Calculations on the potassium platinum iodide K2PtI4 (P4/mmm, #123) with r2SCAN meta-GGA yield a density of 4.35 g cm⁻³, an E_hull (compound itself excluded from the hull) of 25 meV per atom and a cohesive energy of 2.82 eV per atom.
With rev-vdW-DF2, we obtain for the silver gold chloride AgAuCl4 (P2_1/c, #14) a formation energy of -0.48 eV per atom.
With the Hubbard-I limit (on PBEsol, with multiplets scaled to measurement), we obtain for Ba2EuSbO6 (R-3) an E_CT (VB → 4f) of 3.28 eV and a valency of the lanthanide ion within Hubbard-I of 3.
With r2SCAN+U, we obtain for the copper iron chromium oxide CuFe4CrO8 (C2/m, #12) a magnetization M of 0.21 μB per atom.
Calculations on the potassium vanadium fluoride KVF3 (R-3m, #166) (transition: Néel) with r2SCAN+U linear response yield a T_N^MFA (linear response) of 432 K and a Curie-Weiss temperature from linear response of -398 K. Measurements on KVF3 (cubic perovskite, Pm-3m) find a Curie-Weiss temperature of -220 K (magnetic susceptibility).
With r2SCAN+U, we obtain for RuMoCl6 (R3) a max. atomic moment of 2.14 Bohr magnetons, a saturation magnetization of 0.00 T and an energy of the lowest non-ferromagnetic order relative to the ferromagnetic state of -7 meV per magnetic atom.
Calculations on the europium gadolinium tantalum oxide Eu2GdTaO6 (P2_1/c, #14) with DFT (PBE) yield a theoretical smallest valence-to-conduction band separation at the same k-point of 0.48 eV.
With r2SCAN meta-GGA, we obtain for the iron cobalt gallium germanide Fe4Co8GaGe3 (Pm-3m, #221) a magnetization M of 1.44 μB per atom.
Calculations on B2O3 (Fdd2, #43) (gap: HSE06, wavelength: 589, thickness: 500) with an independent-particle absorption spectrum (r2SCAN, shifted to HSE06's gap) yield a theoretical blueshift of the optical absorption onset from the electronic band gap of 0.39 eV, a polarization anisotropy of the absorption onset of 0.39 eV, an optical absorption coefficient α at 589 nm of 0.00 per μm, a maximum theoretical power conversion efficiency (PCE) of a solar absorber layer 500 nm thick of 0.0 %, a n(589 nm) of 1.56 and a birefringence at a wavelength of 589 nm of 0.144. Experimentally, B2O3 (amorphous) has a refractive index of 1.465 (at 546.1 nm, 293 K). Experimentally, B2O3 (hexagonal, P3121) has a size of the birefringence of 0.033.
With r2SCAN meta-GGA, we obtain for the iron thorium nitride Fe3ThN4 (I-42m, #121) a density of 8.18 g cm⁻³, an E_hull (compound itself excluded from the hull) of 93 meV per atom, a cohesive energy of 5.44 eV per atom and a DOS at E_F of 0.46 per eV per atom.
Calculations on BaSr3SbI5 (Cm) with r2SCAN+D3 yield a density of 4.22 g cm⁻³.
With r2SCAN meta-GGA, we obtain for Ca2PdAu intermetallic (Fm-3m, #225) a density of 7.06 g cm⁻³, an E_hull (compound itself excluded from the hull) of 12 meV per atom, a cohesive energy of 3.67 eV per atom and a DOS at E_F of 0.51 per eV per atom.
Calculations on the cesium cobalt sulfide CsCoS2 (Immm, #71) with r2SCAN meta-GGA yield a magnetization M of 0.00 μB per atom.
With r2SCAN+rVV10, we obtain for the lanthanum osmium beryllium iodide La2Os4Be4I (I4/mmm, #139) a formation energy of -0.34 eV per atom.
With r2SCAN meta-GGA, we obtain for the copper manganese vanadium oxide CuMnVO5 (C2/c, #15) a max. atomic moment of 3.19 Bohr magnetons, a saturation magnetization of 0.38 T, an abs(P(E_F)) of 100 % and an energy of the lowest non-ferromagnetic order relative to the ferromagnetic state of -32.7 meV per magnetic atom.
Calculations on Ca10O25P6 (P-6, #174) with G₀W₀@r2SCAN, before the exciton yield a theoretical G₀W₀ quasiparticle gap (excitonic effects neglected) of 5.41 eV.
With DFT (PBE), we obtain for perovskite-type YRh3B (Pm-3m) a magnetization M of 0.00 μB per atom.
With r2SCAN meta-GGA, we obtain for BrCs2H (R-3m, #166) a formation energy of -1.12 eV per atom.
Calculations on BeMgN4Si2 (Pc, #7) with DD-r2SCANH yield a theoretical band gap of 7.36 eV.
With r2SCAN meta-GGA, we obtain for KS2Sb (Cc, #9) an ion-clamped dielectric constant (r²SCAN) of 6.05.
With optB86b-vdW, we obtain for the thallium silver sulfide TlAgS (Pnma, #62) a theoretical band gap of 0.34 eV.
Calculations on the scandium nickel arsenide ScNiAs (P6_3mc, #186) with r2SCAN meta-GGA yield a density of 6.22 g cm⁻³, an E_hull (compound itself excluded from the hull) of 34 meV per atom and a cohesive energy of 4.91 eV per atom.
With r2SCANh, we obtain for cadmium dolomite (C2CdMgO6) a magnetization M of 0.00 μB per atom.
Calculations on the silver fluoride AgF4 (Im-3m, #229) with DFT (PBE) yield a magnetization M of 0.06 μB per atom.